First-principles data

With r2SCAN, we obtain for Sn4InNbTh3 in Cmcm a formation energy of -0.51 eV/atom.
Calculations on Pb(OH)2·H2O in P4bm with r2SCAN+rVV10 yield a net magnetic moment of 0.00 μB/atom.
With r2SCAN+rVV10 with independent particles and HSE06's gap, where absorption reaches 1 per μm, we obtain for beta-HgAg2I4 (gap: HSE06, wavelength: 450, thickness: 500) a photon energy at which absorption reaches 1 per μm of 2.24 eV.
Calculations on Na2OHI in Pnma with PBE yield a net magnetic moment of 0.00 μB/atom.
Calculations on Rb2O2 in P4_2/mnm with r2SCAN yield a formation energy of -1.09 eV/atom. When Rb2O2 (Immm) is measured, the formation enthalpy is -472 kJ/mol (298 K).
With r2SCAN, we obtain for Ca2WPN5 in Cc a formation energy of -1.02 eV/atom.
With r2SCAN, we obtain for Co2Y in P6_3/mmc a volume of 15.7 Å³/atom. Experiment gives Co2Y (Fd-3m) a volume of 15.65 Å³/atom (diffraction).
Calculations on CsCo2Bi2 in I4/mmm (double counting: fixed, kelvin: 600) with PBEsol+DMFT at 600 K with a fixed double counting yield a magnetic ions' share of the states at the poorer edge of the gap by DMFT, taken as 0 if there is no gap or a wide band sets it of 0.0 %.
Calculations on CdNi4Y in F-43m with r2SCAN yield a formation energy of -0.31 eV/atom.
Calculations on AlCsCl4 in Pnma with r2SCAN+rVV10 yield a formation energy of -2.14 eV/atom.
Calculations on Ti6Ca6GeF40 in C2/m with HSE06 yield a formation energy of -3.68 eV/atom.
With r2SCAN, we obtain for Li2ZnTiO4 in Pmn21 a density of 3.59 g/cm³, an energy above competing phases of 28 meV/atom and a cohesive energy of 5.12 eV/atom.